Calculated properties

Crystal, System, Theory, Calculated VBM–CBM gap [eV], expt.
rosiaite (PbSb2O6), "(11-20) surface plane, 8.1 Å film", HSE06, 3.49, "bulk PbSb2O6 (P-31m): band gap 3.54 eV (powder, UV-vis diffuse reflectance)"